First-principles data

intermetallic RePt5 (P-62m, hexagonal) / SCAN (remark: doubtful: it includes the strain energy of another functional's geometry) / enthalpy of formation: -0.02 eV per atom
InGa6P5As2 (R3m, rhombohedral) / GFN1-xTB (tight binding) / average volume per atom: 23.1 A^3/atom
LuCrO4 (lutetium chromium oxide) (C2/c, monoclinic) / PBEsol (remark: doubtful: it relaxed to a cell whose proportions differ from the given one's by over 8%) / average volume per atom: 11.1 A^3/atom [expt.: LuCrO4 (I41/amd): volume = 12.76 Å³/atom (diffraction)]
ReCl6 (P-31m) / LDA (remark: doubtful: the smearing may have much effect on the result) / max. atomic spin moment ms: 0.000 μ_B
intermetallic CaTiIrAl (P4/nmm, tetragonal), (110) plane strained biaxially by -1.5% / WC (remark: doubtful: the average over energy may be far from the value at the Fermi level itself, and can even change the other way) / density of states N(E) averaged over approximately EF ± 0.2 eV: 0.329 states/eV per atom
Sr2SnZr3O9 (P4/mmm) / r2SCAN / mass per unit volume: 5.511 g/cm3 / avg. NN distance rNN: 2.243 Å / lattice parameter a: 4.149 Å / c lattice constant: 12.45 Å / mean Sr-site bond distance (CN = 12): 2.924 Å
Fe2CoGe (iron cobalt germanide) (P4/mmm, tetragonal) / HSE06 (remark: doubtful) / lowest optical-branch frequency at the BZ center (negative for an imaginary mode): 172.9 cm^-1
BaMgPH (P4/nmm, tetragonal) / SevenNet-0 (machine-learned potential) (remark: without LO-TO splitting) / ω_max(Γ): 735 cm^-1